Computed values

Formula  Space group  Theory  Volume [A^3/atom]  observed
triclinic ordered In₁.₂₅Ga₀.₇₅O₃  #1  SevenNet-0 (machine-learned potential)  11.6  -
Pb3S2Se  I4/mmm  DFT-PBEsol  26.6  -
monoclinic WMo₃Se₃S₃Te₂  #6  PBE+D3(BJ)  20.0  -
YNi2P2  I4/mmm  PET-OMat-S (machine-learned potential)  14.1  -
B1 YSb  -  DFT-PBE  29.8  volume 29.28 Å³/atom (diffraction)
L12 PdAu3  Pm-3m  DFT-PBEsol  16.3  -
trigonal Ga₂AlPAs₂  #156  PET-OMAD-S+D3(BJ) (machine-learned potential)  21.3  -
hexagonal Zr₆VTe₂  #189  DFT-r2SCAN  21.7  -
Na2Cd3S4  P-43m  DFT-PBEsol  24.6  -
trigonal ordered CdSe₀.₅Te₀.₅  #156  DFT-r2SCAN  32.0  -
orthorhombic Li₃Sc  #71  DFT-PBEsol  20.2  -
B2 CsBr  -  PBE+D3  42.3  -
cubic AlB₃P₄  #215  DFT-PBEsol  13.7  -
monoclinic HfSnSe₄  #10  PBE+D3(BJ)  25.2  -
diamond cubic Si  Fd-3m  Tersoff (force field)  20.0  volume 20.02 Å³/atom (diffraction)
trigonal ordered Mg₀.₅Cd₀.₅Se  #156  LAK  28.5  -